r²SCAN predicts that tetragonal CoMnP2Zr (I-4m2) has a calculated energy gap of 0.0 eV.
HSE06 gives C7H6ClN5 (P21/c) a calculated energy gap of 4.7 eV.
HSE06 gives orthorhombic Ni2Se (Cmcm) a calculated energy gap of 0.0 eV.
HSE06 predicts that monoclinic Co2H3Mo2NaO10 (C2/m) has a calculated energy gap of 4.0 eV.
HSE06 predicts that monoclinic C12H12CoN8O2 (P21/c) has a calculated energy gap of 3.5 eV.
HSE06 predicts that C17H13BrN4O2 (P-1) has a calculated energy gap of 3.4 eV.
HSE06 predicts that monoclinic AgCl8H2Pt (C2/m) has a calculated energy gap of 1.1 eV.
HSE06 gives spinel MgS4Yb2 a calculated energy gap of 2.2 eV. As measured, it has a band gap of 2.5 eV (cubic).
HSE06 predicts that K2BO3 (P63/mmc) has a calculated energy gap of 2.0 eV.
HSE06 gives monoclinic Co(H2SeO3)2Cl2·2H2O (P21/c) a calculated energy gap of 4.7 eV.
HSE06 predicts that monoclinic Li4S4Zr (C2/m) has a calculated energy gap of 2.1 eV.
HSE06 gives K3LaF7 (Cm) a calculated energy gap of 0.0 eV.
HSE06 predicts that tetragonal AgCuF6Na (P42nm) has a calculated energy gap of 2.2 eV.
r2SCAN+U+rVV10 gives triclinic Br6CoMnRb2 (P-1) a calculated energy gap of 2.5 eV.
HSE06 gives Ba2BiTe (Cmcm) a calculated energy gap of 0.0 eV.
HSE06 gives Rb2Li2SeS (P4mm) a calculated energy gap of 3.6 eV.
r2SCAN+rVV10 predicts that triclinic In2S5Sn (P1) has a calculated energy gap of 1.8 eV.
r²SCAN gives orthorhombic CuMgRuZn (Pmmm) a calculated energy gap of 0.0 eV.
HSE06 gives monoclinic ordered RuTe1.5Se0.5 (Pm) a calculated energy gap of 0.0 eV.
HSE06 predicts that orthorhombic Ba2N8Si5 (Pmn21) has a calculated energy gap of 4.1 eV. In the lab, it shows a band gap of 4.43 eV (orthorhombic, powder, diffuse reflection spectroscopy).
HSE06 gives triclinic C8HCsN4O2 (P-1) a calculated energy gap of 2.4 eV.
HSE06 predicts that rhombohedral Ga2MgSe4 (R-3m) has a calculated energy gap of 1.3 eV. When it is measured, the band gap is 2.2 eV (290 K, optical absorption).
r2SCAN+rVV10 predicts that rhombohedral CrS8Ti3 (R-3m) has a calculated energy gap of 0.0 eV.
HSE06 predicts that Y2I2Cl (C2/m) has a calculated energy gap of 1.0 eV.
HSE06 gives orthorhombic CsF3MoO2 (Imma) a calculated energy gap of 5.2 eV.
r²SCAN gives monoclinic Al2Si3Sr2 (C2/m) a calculated energy gap of 0.0 eV.
HSE06 gives triclinic C30H24N10O2 (P-1) a calculated energy gap of 3.0 eV.
HSE06 gives Sc3O3Se (R-3) a calculated energy gap of 0.7 eV.
HSE06 predicts that orthorhombic As3Sb (Pmm2) has a calculated energy gap of 0.0 eV.
HSE06 gives cubic Cl6Cs2KRu (Fm-3m) a calculated energy gap of 2.0 eV.
r²SCAN predicts that tetragonal AgLa4Mg (P4/mmm) has a calculated energy gap of 0.0 eV.
HSE06 predicts that Cs2Zn2S3 (C2/m) has a calculated energy gap of 3.0 eV.